Calculated properties

[M11] orthorhombic-I HfO2, [001], [010] shear strain component = +4.5%: computed smallest direct gap = 11.96 eV; vs observed: unstrained HfO2 (monoclinic, P21/c): smallest direct gap 5.61 eV (powder, 300 K, diffuse reflectance)
[PBEsol] Ag2ZnS2 (P21/c): computed smallest direct gap = 0.627 eV
[PBEsol0] Al6AsN5 (#157): computed smallest direct gap = 4.775 eV
[WC] GaAlPAs (#156), +1.5% isotropic strain within the (0001) plane: computed smallest direct gap = 0.899 eV
[r2SCAN] SrK6F8 (#148): computed smallest direct gap = 6.206 eV
[TASK] C10H12N4O5Te (P1): computed smallest direct gap = 3.556 eV
[PBEsol+D3(BJ)] Na3NbSe2Te2 (#42): computed smallest direct gap = 0.563 eV
[HSE06] Li2ZnBr2I2 (#1), uniaxial strain ∥ [010]: -1%: computed smallest direct gap = 4.543 eV, hole mass (harmonic mean over directions) = 1.220 m_e, energy relative to the unstrained cell = 0.097 meV/atom, uniaxial stress, positive in tension = -0.102 GPa